We ran LDA on Ga₅InN₆ (R3) (remark: doubtful: it includes the strain energy of another functional's geometry) and found that its formation energy is -0.83 eV per atom.

We ran PBE on CuInC₂O₆ (R3̄) (remark: doubtful: it includes the strain energy of another functional's geometry) and found that its formation energy is -1.22 eV per atom.

When Sc₃TaO₇ (C222₁) is calculated with LDA (remark: doubtful: it includes the strain energy of another functional's geometry), the formation energy is -3.65 eV per atom.

When Ga2PAs (Cm) is calculated with PET-MAD-S 1.6 (machine-learned potential), the formation energy is -0.48 eV per atom.

We ran PBEsol on SrCl₂ (Pnnm) and found that its formation energy is -2.50 eV per atom. Measurements on SrCl2 (Fm-3m) find a formation enthalpy of -2.86 eV/atom (298 K).

We ran AM05 on InYSc₂N₄ (Pmm2) (remark: doubtful: it includes the strain energy of another functional's geometry) and found that its formation energy is -1.44 eV per atom.

We ran PBEsol on MnFePtPd₅ (Pmmm) (remark: doubtful) and found that its formation energy is -0.17 eV per atom.

When karrooite (MgTi2O5) (Cmcm) is calculated with AM05, the formation energy is -3.15 eV per atom. Experiment gives it a formation enthalpy of -2509 kJ/mol (298 K, NIST-JANAF thermochemical tables).

When ScGe2GaTe5 (P3m1) is calculated with PET-OMat-S (machine-learned potential) (remark: doubtful: it includes the strain energy of another functional's geometry), the formation energy is -0.42 eV per atom.

We ran PBE on PtPd₂NiGe₂ (P4̄m2) and found that its formation energy is -0.46 eV per atom.

We ran PBEsol on LaLuAl₂O₆ (R32) and found that its formation energy is -3.43 eV per atom.

We ran SCAN on Si4Ge3Sn (R3m) (remark: doubtful: it includes the strain energy of another functional's geometry) and found that its formation energy is 0.10 eV per atom.

We ran PBE on TbCoHg (Pnma) and found that its formation energy is -0.16 eV per atom.

We ran r2SCAN on SnBiSbTe4 (I-4m2) and found that its formation energy is -0.10 eV per atom.

When Cd₃BeSe₃Te (P3m1) is calculated with PBEsol, the formation energy is -0.50 eV per atom.

When SrHoMn₄O₇ (Cmc2₁) is calculated with PBE+U, the formation energy is -2.47 eV per atom.

When As₅SbSe₄Te₅ (Cm) is calculated with PBE (remark: doubtful: it includes the strain energy of another functional's geometry), the formation energy is -0.02 eV per atom.

When Pb₃Hg₂Te₅ (C2/m) is calculated with PBEsol, the formation energy is -0.21 eV per atom.

We ran PBE on PrNbNi₁₁ (Imm2) and found that its formation energy is -0.17 eV per atom.

When Ru₄SiGe (P6̄m2) is calculated with optB86b-vdW (remark: doubtful: it includes the strain energy of another functional's geometry), the formation energy is 0.00 eV per atom.

When DyY (Pm3̄m) is calculated with LDA (remark: not the ground state), the formation energy is 0.11 eV per atom.

We ran SCAN on SnS₂ (Fd3̄m) and found that its formation energy is -0.47 eV per atom. Experimentally, SnS2 (P-3m1) has a formation enthalpy of -153.6 kJ/mol (298 K).

We ran SevenNet-0 (machine-learned potential) on an atomically thin sheet of CdInAlO₄ and found that its formation energy is -1.72 eV per atom.

We ran PBE on Zr₂CSi (Pmmn) and found that its formation energy is -0.69 eV per atom.

We ran PBE on Ta₄Nb₂C₃N₃ (P6̄2m) (remark: doubtful: it includes the strain energy of another functional's geometry) and found that its formation energy is -0.84 eV per atom.

When B₂NAs (P6̄m2) is calculated with rVV10, the formation energy is 0.67 eV per atom.

We ran PBE on Sc2NiFeO6 (R3) and found that its formation energy is -2.22 eV per atom.

We ran PBEsol on ScTaV₄ (F4̄3m) (remark: doubtful: it includes the strain energy of another functional's geometry) and found that its formation energy is 0.14 eV per atom.

When LiCuMn₄S₈ (F4̄3m) is calculated with SevenNet-l3i5 (machine-learned potential), the formation energy is -0.65 eV per atom.

When Cs₂AuTlI₆ (P4/mmm) is calculated with PBE, the formation energy is -0.87 eV per atom.

We ran PBEsol+D3(BJ) on clinopyroxene CaMgSi₂O₆ (remark: doubtful: it includes the strain energy of another functional's geometry) and found that its formation energy is -3.02 eV per atom. In experiments on CaMgSi2O6 (C2/c), the formation enthalpy is -3210.8 kJ/mol (diopside, 298.15 K).

When InAl₂BAs₄ (P3m1) is calculated with PBEsol (remark: doubtful: it includes the strain energy of another functional's geometry), the formation energy is -0.05 eV per atom.